Task: estimate the DFT (r2SCAN) result for Cd5Se2Te3 (I-4m2) (remark: without LO-TO splitting).
Answer: top zone-centre optical mode 179 cm^-1

Q: What does EAM (force field) give for TiCu$_3$ (No. 221)?
A: The maximum zone-centre vibrational frequency of the computational cell is 304.9 cm^-1.

Task: estimate the DFT (r2SCAN) result for Ba$_2$IrO$_4$ (No. 139) (-0.5% uniaxial strain along [110]).
Answer: unit-cell edge length a 4.005 angstrom, lattice parameter c 13.37 angstrom, ρ$_{calc}$ 8.224 g/cc, mean nearest-neighbour (NN) spacing 2.213 angstrom, shortest bond length from Ba to its first coordination sphere 2.683 angstrom and maximum first-shell Ba–neighbour separation r$_{max}$ 2.844 angstrom
When unstrained Ba2IrO4 (K2NiF4-type layered perovskite, tetragonal, I4/mmm) is measured, a = 4.03, c = 13.333 Å.

Task: estimate the DFT-PBEsol result for Mg$_2$Ti$_2$Pd (No. 139) (remark: without LO-TO splitting).
Answer: top zone-centre optical mode 258 cm^-1

Q: What does hybrid DFT (HSE06) give for BiTlF6 (R-3) (+2.4% biaxial strain in the (10-10) plane, other dimensions held)?
A: The calculated energy gap is 3.46 eV.

Q: What does hybrid DFT (HSE06) give for Ta3Ti2CN4 (P3m1)?
A: The magnetic moment is 0.14 μ_B/atom.

Q: What does DFT-PBEsol give for Ti$_5$Cu$_3$ (No. 115) (remark: without LO-TO splitting)?
A: The top zone-centre optical mode is 286 cm^-1.

Q: What does DFT-PBEsol give for Sc$_2$TiInO (No. 123)?
A: The minimum optical phonon frequency ω$_{min}$ at the Γ point (imaginary modes negative) is 139.1 cm^-1.

Task: estimate the SOGGA11 result for VGe2 (I4/mmm).
Answer: average volume per atom 15.5 A^3/atom

Q: What does PET-MAD-S 1.6 (machine-learned potential) give for o-MAX TiMo$_2$AlC$_2$?
A: The average volume per atom is 12.2 A^3/atom.

Q: What does HSE06+BSE give for Li$_3$TaSe$_4$ (No. 215) (on the lattice of Li3TaS4)?
A: The binding energy of the lowest Q = 0 exciton is 1.515 eV and the lowest dipole-allowed exciton energy is 2.574 eV.

Task: estimate the MACE-MPA-0 (machine-learned potential) result for BaAl2Se4 (Ama2).
Answer: average volume per atom 30.7 A^3/atom

Q: What does DFT (LDA) give for TiTaN$_2$ (No. 164)?
A: The density of states N(E) averaged over approximately E$_F$ ± 0.2 eV is 0.533 states/eV per atom and the Fermi-surface average of v$_F$ is 3.590 10⁵ m/s.

Q: What does DFT-PBEsol give for chalcopyrite ZnSiP$_2$ (No. 122)?
A: The minimum optical phonon frequency ω$_{min}$ at the Γ point (imaginary modes negative) is 98.72 cm^-1.

Q: What does DFT (r2SCAN) give for CoPtNi2 (P4/mmm)?
A: The magnetic moment is 1.01 μ_B/atom.

Q: What does mTASK give for ordered NaLiS$_{0.5}$Se$_{0.5}$ (No. 99) (remark: doubtful)?
A: The CBM effective mass is 0.65 m0.

Q: What does SevenNet-l3i5 (machine-learned potential) give for CdRuF$_6$ (No. 148)?
A: The isotropic shear modulus μ (Hill approximation) is 11.19 GPa, the Young's modulus E in the Hill approximation is 27.75 GPa, the elastic tensor component C$_{11}$ is 29.08 GPa, the elastic tensor component C$_{12}$ is 3.92 GPa, the elastic tensor component C$_{13}$ is 16.92 GPa and the elastic tensor component C$_{33}$ is 38.81 GPa.

Q: What does HSE12s give for Pt5Ge (P-1)?
A: The average volume per atom is 15.1 A^3/atom.

Q: What does r²SCAN-L give for MgAl$_2$Se$_4$ (No. 111) (remark: doubtful)?
A: The reciprocal of the direction-averaged inverse hole effective mass is 0.952 m0.

Task: estimate the r²SCAN+rVV10 result for TiNbN$_2$ (No. 141) (remark: doubtful: it includes the strain energy of another functional's geometry).
Answer: ΔH$_f$ -1.56 eV/atom

Task: estimate the DFT-PBEsol result for La$_2$NCl (No. 166).
Answer: elastic tensor component C$_{13}$ 62.51 GPa, elastic tensor component C$_{33}$ 108.9 GPa, elastic tensor component C$_{44}$ 56.22 GPa, direction-averaged ω$_p$ 3.036 eV, intraband plasma frequency ω$_p$ (E ∥ ab) 3.638 eV and ħω_p,c 1.088 eV

Q: What does HSE06+D3(BJ) give for PdNb$_2$S$_4$Se$_2$ (No. 12)?
A: The density of states N(E) averaged over approximately E$_F$ ± 0.2 eV is 0.136 states/eV per atom.

Q: What does DFT (LDA) give for Zr$_3$S$_2$Se$_4$ (No. 156)?
A: The ΔH$_f$ is -1.46 eV/atom.

Q: What does DFT-PBEsol give for Ba$_2$CaMgN$_8$ (No. 5) (remark: doubtful: the cell and its end members may not have kept one structure)?
A: The BaCaN$_4$–BaMgN$_4$ mixing energy (C2 endmembers as reference) is 28.60 meV atom⁻¹.